{"formula": "Mg14O16VZn", "sg": "No. 47", "xc": "r²SCAN+U", "quadrupole coupling size (V) [MHz]": 1.12, "highest NQR line (V) [MHz]": 0.237}
{"formula": "V9Mn4Ru11", "sg": "Cmmm", "xc": "DFT-r2SCAN", "computed band gap [eV]": 0.00}
{"formula": "Ti6MoCo", "sg": "I4/mmm", "xc": "DFT-r2SCAN", "field gradient Vzz (Mo) [×10²¹ V/m²]": -1.03, "field gradient's asymmetry (Mo)": 0.00, "quadrupole coupling size (Mo) [MHz]": 0.548, "highest NQR line (Mo) [MHz]": 0.164, "field gradient Vzz (Co) [×10²¹ V/m²]": -0.41, "field gradient's asymmetry (Co)": 0.00}
{"formula": "AlBa3BrS4", "sg": "No. 62", "xc": "r²SCAN+rVV10 shifted to the HSE06 gap", "onset of direct absorption at 1 per μm [eV]": 4.58, "computed onset above band gap [eV]": 0.46, "onset of direct absorption at 10 per μm [eV]": 4.86, "direct absorption at 589 nm [per μm]": 0.00, "efficiency of an ideal solar cell 0.5 μm thick by direct absorption [%]": 0.0}
{"formula": "MnVO4·H2O", "sg": "C2/c", "xc": "DFT-HSE06", "computed least direct gap [eV]": 3.15}
{"formula": "Cs2LiNbSe4", "sg": "No. 70", "xc": "r²SCAN+SOC", "valence spin splitting [meV]": 0.00, "valence spin splitting coefficient α [eV Å]": 0.00, "conduction spin splitting [meV]": 0.00, "conduction spin splitting coefficient α [eV Å]": 0.00}
{"formula": "ordered Mg2RuGe0.5Si0.5", "sg": "No. 187", "xc": "DFT-r2SCAN", "reflectance (450 nm) [%]": 43, "reflectance (550 nm) [%]": 48, "reflectance (633 nm) [%]": 52, "reflectance (650 nm) [%]": 53}
{"formula": "Cl6InLi2Rb", "sg": "No. 148", "xc": "DFT-HSE06", "computed least direct gap [eV]": 5.48, "computed band gap with spin-orbit coupling [eV]": 5.41}
{"formula": "L11 CoPt", "xc": "DFT-r2SCAN", "volume [Å³ per atom]": 13.4, "measured": "CoPt (P4/mmm): volume = 13.34 Å³/atom (diffraction)"}
{"formula": "Co2Nb2TaZr", "sg": "No. 42", "xc": "DFT-r2SCAN", "volume [Å³ per atom]": 16.0}
{"formula": "B2CaPt7Sr2", "sg": "No. 166", "xc": "DFT-r2SCAN", "remark": "metallic, and in good metals electrons carry most of the heat", "bulk over shear modulus": 2.20, "longitudinal sound speed [km/s]": 4.22, "transverse sound speed [km/s]": 2.24, "mean sound speed [km/s]": 2.51, "Debye temperature [K]": 290, "minimum lattice thermal conductivity [W/(m K)]": 0.73}
{"formula": "Ni2PdSi4", "sg": "No. 166", "xc": "DFT-r2SCAN", "mean Bader charge (Ni) [e]": -0.97, "mean Bader charge (Pd) [e]": -0.45, "mean Bader charge (Si) [e]": 0.60}
{"formula": "Sc3AlO", "sg": "Cmcm", "xc": "DFT-r2SCAN", "bulk modulus [GPa]": 103}
{"formula": "Pr3Au3Sb4", "sg": "I-43d", "xc": "DFT-HSE06", "remark": "4f levels left out", "computed least direct gap [eV]": 1.03, "computed band gap with spin-orbit coupling [eV]": 0.72, "computed least direct gap with spin-orbit coupling [eV]": 0.91}
{"formula": "C16H12N2NiO8S4", "sg": "P-1", "xc": "r²SCAN+rVV10", "electrons per atom (filled shells, N 2p)": 3.0, "band centre from the valence band top (filled shells, N 2p) [eV]": -7.48, "electrons per atom (filled shells, H 1s)": 0.5, "band centre from the valence band top (filled shells, H 1s) [eV]": -7.54, "electrons per atom (filled shells, Ni 3d)": 8.8, "band centre from the valence band top (filled shells, Ni 3d) [eV]": -1.06}
{"formula": "AlIn5La", "sg": "No. 123", "xc": "DFT-r2SCAN", "field gradient Vzz (La) [×10²¹ V/m²]": -0.55, "field gradient's asymmetry (La)": 0.00, "quadrupole coupling size (La) [MHz]": 2.76, "highest NQR line (La) [MHz]": 0.591, "field gradient Vzz (Al) [×10²¹ V/m²]": -0.22, "field gradient's asymmetry (Al)": 0.00}
{"formula": "FeMo2W", "sg": "No. 35", "xc": "DFT-r2SCAN", "states at the Fermi level per eV per atom of its element (W 5d)": 0.44, "states at the Fermi level per eV per atom of its element (Mo 4d)": 0.47, "states at the Fermi level per eV per atom of its element (Fe 3d)": 0.44}
{"formula": "InN4TaZn2", "sg": "No. 31", "xc": "DFT-r2SCAN", "electron mass (along a) [m_e]": 0.48, "electron mass (along c) [m_e]": 0.59, "electron mass (along b) [m_e]": 0.61}
{"formula": "TaFeRhZn", "sg": "F-43m", "xc": "DFT-r2SCAN", "volume [Å³ per atom]": 13.9}
{"formula": "MgPd6Sb2", "sg": "C2/m", "xc": "DFT-r2SCAN", "elastic constant (C46) [GPa]": 6.1}
{"formula": "Hf2Si", "sg": "No. 189", "xc": "DFT-r2SCAN", "interband ε2 (0.5 eV)": 41, "interband ε2 (0.75 eV)": 22, "interband ε2 (1 eV)": 20, "interband ε2 (1.25 eV)": 24, "interband ε2 (1.5 eV)": 32, "interband ε2 (2 eV)": 28}
{"formula": "BiCoO6RuSr", "sg": "No. 7", "xc": "r²SCAN+U", "sizes of spin moments (with spin-orbit coupling, Co) [μB]": 2.59, "sizes of spin moments (with spin-orbit coupling, Ru) [μB]": 1.47}
{"formula": "AlGaZn", "sg": "No. 107", "xc": "DFT-r2SCAN", "field gradient Vzz (Zn) [×10²¹ V/m²]": -0.58, "field gradient's asymmetry (Zn)": 0.00, "quadrupole coupling size (Zn) [MHz]": 1.71, "highest NQR line (Zn) [MHz]": 0.512, "field gradient Vzz (Ga) [×10²¹ V/m²]": -1.21, "field gradient's asymmetry (Ga)": 0.00}
{"formula": "Ni4Y2Zr3", "sg": "No. 14", "xc": "DFT-r2SCAN", "plasma frequency [eV]": 1.98, "rms Fermi velocity [×10⁵ m/s]": 1.82, "resistivity times mean free path [×10⁻¹⁶ Ω m²]": 24.4, "lowest plasma frequency [eV]": 1.56, "highest plasma frequency [eV]": 2.23, "resistivity times mean free path along best axis [×10⁻¹⁶ Ω m²]": 20.7}